{"formula": "AlIn3", "sg": "I4/mmm", "xc": "r2SCAN", "remark": "doubtful: the cell and its end members may not have kept one structure", "ΔE_mix vs. I4/mmm In and I4/mmm Al [meV atom⁻¹]": 140.1}
{"formula": "B12Ge2C", "sg": "Cm", "xc": "PBEsol", "remark": "doubtful: the cell and its end members may not have kept one structure", "formation energy referenced to the Cm phases of B4C and B4Ge [meV atom⁻¹]": 10.02}
{"formula": "VPtSi(110)", "sg": "F-43m", "case": "slab thickness = 4.1 Å", "xc": "PBEsol", "maximum spin magnetic moment on a single atom [μ_B]": 0.984}
{"formula": "CoIrCl6", "sg": "C2", "xc": "rev-vdW-DF2", "lattice parameter a [Å]": 5.885, "b lattice parameter [Å]": 10.20, "unit-cell parameter c [Å]": 5.895, "density [g/cm3]": 4.587, "mean nearest-neighbor separation [Å]": 2.269, "conventional unit cell angle β [°]": 108.4}
{"formula": "WMo3Se2Te6", "sg": "Pm", "xc": "r2SCAN+rVV10", "lattice parameter a [Å]": 6.033, "b lattice parameter [Å]": 3.483, "unit-cell parameter c [Å]": 14.03, "conventional unit cell angle β [°]": 90.03}
{"formula": "CuCrS2", "sg": "R3m", "xc": "PBEsol", "maximum spin magnetic moment on a single atom [μ_B]": 2.815, "experimental value": "ordered moment 2.37 μB (for Cr, by neutron diffraction)"}
{"formula": "AlGaMgS4", "sg": "R3m", "case": "2D slab, thickness 1 layer", "xc": "SevenNet-l3i5+D3(BJ) (machine-learned potential)", "enthalpy of formation [eV/atom]": -0.96}
{"formula": "Zn2AsBr", "sg": "R3m", "case": "(11-20) surface, 8.1 Å film", "xc": "LDA", "E_vac − E_CBM [eV]": 4.33}
{"formula": "Ge2SiN4", "sg": "Cc", "xc": "HSE06@PBE", "calculated widest band gap in the vicinity of the Fermi level [eV]": 4.127, "calculated energy gap between occupied and unoccupied states [eV]": 4.127}
{"formula": "rhombohedral Bi2Se3", "sg": "R-3m", "case": "sheet, 1 layer", "xc": "LDA", "calculated E_g [eV]": 0.88, "experimental value": "Bi2Se3 (tetradymite-type layered, R-3m): optical gap 0.82 eV (few layers, film, 2 layers, optical absorption)"}
{"formula": "AlFe2Co3", "sg": "P-3m1", "xc": "MACE-MPA-0 (machine-learned potential)", "cell volume per atom [A^3/atom]": 11.7}
{"formula": "Ge2SSe", "sg": "Pmc21", "case": "sheet, 3 layers", "xc": "r2SCAN", "remark": "doubtful: it includes the strain energy of another functional's geometry", "cleaving energy [J/m2]": 0.22}
{"formula": "MgAgSb", "sg": "F-43m", "case": "(110) surface, 11.4 Å film", "xc": "PBEsol", "surface formation energy [J/m2]": 0.74}
{"formula": "HfTiO4", "sg": "P2_1", "case": "Ti-site Nb (Nb_Ti), x_Nb = 12.5%", "xc": "r2SCAN", "calculated widest band gap in the vicinity of the Fermi level [eV]": 3.033, "calculated energy gap between occupied and unoccupied states [eV]": 0.000, "experimental value": "HfTiO4 (orthorhombic, Pbcn): optical gap 3.42 eV (film, annealed, indirect allowed transition, XPS Hf:Ti 0.38:0.62, optical absorption)"}
{"formula": "4H-BaRuO3", "sg": "P6_3/mmc", "xc": "r2SCAN", "remark": "doubtful", "mean density of states in a window of roughly ±0.4 eV centred on E_F [states/eV per atom]": 0.570}
{"formula": "SnGeO4", "sg": "Cmmm", "case": "(010) surface, 6.6 Å film", "xc": "PBE+D3(BJ)", "calculated minimum direct band gap [eV]": 1.267}